compound, symmetry, case, theory, remark, result, lab value
pyrope (Mg3Al2Si3O12), -, -, r2SCANh, -, shear modulus of a randomly oriented polycrystal 95.8 GPa; tensile modulus (isotropic) 244 GPa; orientation-averaged Poisson's ratio 0.273; C11 308 GPa; C12 114 GPa; C13 114 GPa, "shear modulus = 89.6 GPa (pyrope), Poisson's ratio = 0.27 (pyrope, 298 K), C11 = 295 GPa (pyrope, garnet, single crystal, 298 K), C12 = 117 GPa (pyrope, garnet, single crystal, 298 K)"
rocksalt PbSe, "Fm-3m, #225", -, rev-vdW-DF2, -, V/N 29.3 Å³ per atom, "volume = 28.67 Å³/atom (298 K, diffraction)"
Th3P4-type La3Te4, -, -, rVV10, -, formation energy from the elements -1.57 eV per atom, -
L12 ScRh3, -, -, HSE06+D3, -, unit-cell edge length a 3.827 angstrom, a = 3.909 Å (diffraction)
tetragonal BiOI, -, geometry: r2SCAN-rVV10, HSE06, -, theoretical E_g^dir 2.63 eV, "smallest direct gap = 1.94 eV (298 K, optical absorption)"
rhombohedral InSe, -, -, r2SCAN+D4, -, V/N 29.8 Å³ per atom, -
Zr2SnC MAX phase, P63/mmc, -, PBE0, -, formation energy from the elements -0.91 eV per atom, -
hexagonal ReB2, P63/mmc, -, "PET-MAD, Reuss's bound at 300 K, on a structure that the potential relaxed and DFT didn't", -, bulk modulus 255 GPa, bulk modulus = 334 GPa
cubic BaSnO3, -, -, optB88-vdW, -, unit-cell edge length a 4.159 angstrom, a = 4.116 Å (cubic)
YPtSb, F-43m, -, r2SCAN, -, V/N 23.8 Å³ per atom, volume = 23.05 Å³/atom (diffraction)
β-FeSO4, -, -, PBE, -, formation energy from the elements -1.20 eV per atom, FeSO4 (phase not stated): formation enthalpy = -928.4 kJ/mol (298 K)
NaB15 (sodium boride), "Imma, #74", -, SCAN, -, V/N 7.8 Å³ per atom, volume = 7.92 Å³/atom (diffraction)
TiBr2 (titanium bromide), "P-3m1, #164", -, rVV10, -, Ti spin moment 1.36 μ_B, -
α-GeSe, -, -, r2SCAN+D4, -, static relative permittivity 18.0, -
InP (indium phosphide), -, -, PBE+D3, -, TO(Γ) frequency 297 cm^-1, "zone-centre TO phonon = 304 cm⁻¹ (300 K, Raman)"
rocksalt CoO, -, -, LDA, in its own antiferromagnetic order, net magnetic moment μ 0.00 μB/atom, -